Sn3CdO4 (Cm) was studied in rev-vdW-DF2, where its calculated energy band gap equals 0.86 eV.

WNi2RuSi4 (Pm) (at 6 GPa) was studied in MACE-MPA-0 (machine-learned potential), where its atomic volume equals 13.0 Å3/atom.

ordered Hg0.25Mg0.75S0.75Te0.25 (Cm) was studied in SevenNet-l3i5 (machine-learned potential), where its Hill shear modulus equals 15.99 GPa and its Young's modulus (Voigt–Reuss–Hill average) equals 42.96 GPa.

Within GFN1-xTB (tight binding), GaB3N3P (Pmm2) (P = 4 GPa) is found to have an atomic volume of 10.4 Å3/atom.

Fe7Co3Pd3Ni (P4mm) (+2.4% biaxial strain in the (001) plane) was studied in DFT (PBE), where its atomic volume equals 12.6 Å3/atom.

Within DFT (LDA), AlB2N2P (Imm2) is found to have a density of electronic states g(E) within roughly 0.2 eV on either side of the Fermi level of 0.098 states/eV per atom.

disilicon dinitride oxide (Si2N2O) (Cmc2_1) was studied in RPBE, where its E_form equals -1.49 eV per atom. Measurements on Si2N2O (Cmc21) find a formation enthalpy of -887.5 kJ/mol (sinoite, 298.15 K).

LiIn (R-3m) was studied in optB88-vdW, where its density of electronic states g(E) within roughly 0.2 eV on either side of the Fermi level equals 0.513 states/eV per atom and its relative total energy (Fd-3m phase taken as zero) equals 85.50 meV per atom.

cubic rubidium hexafluoromanganate(IV) (biaxially strained by -1.6% in the (111) plane) was studied in AM05, where its atomic volume equals 17.5 Å3/atom. When unstrained Rb2MnF6 (Fm-3m) is measured, the volume is 16.64 Å³/atom (diffraction).

PbO (Cmce) was studied in DFT (LDA), where its average electron effective mass equals 0.26 m₀.

In8AsPSb6 (Imm2) (-0.75% uniaxial strain along [100]) was studied in PET-OMAD-S (machine-learned potential), where its E_strain equals 0.337 meV per atom and its longitudinal stress in uniaxial tension (+) or compression (−) equals -0.445 GPa.

Within rigid-ion Morse (force field), LiNbO3-type zinc metatitanate is found to have an atomic volume of 10.1 Å3/atom.

CdHgZn2Te4 (R3m) (+2.25% biaxial strain in the (0001) plane, other dimensions held) was studied in DFT (PBEsol), where its average nearest-neighbour interatomic distance equals 2.723 Å, its minimum first-shell coordination distance d_min of Cd equals 2.813 Å and its largest Cd–ligand distance in the first coordination shell equals 2.835 Å.

Within DFT (r2SCAN), a free-standing 2D crystal of NiCoBr4 is found to have a magnetization M of 0.83 μB/atom.

Within PET-MAD-S 1.6 (machine-learned potential), GeSi2 (C2/m) is found to have an atomic volume of 21.0 Å3/atom.

rock-salt VC (Fm-3m) (+0.8% biaxial strain in the (001) plane) was studied in DFT (r2SCAN), where its density of electronic states g(E) within roughly 0.2 eV on either side of the Fermi level equals 0.551 states/eV per atom, its Fermi-surface average of vF equals 4.798 10⁵ m/s, its E_strain equals 2.522 meV per atom and its ⟨σ∥⟩ (tension positive) equals 5.693 GPa.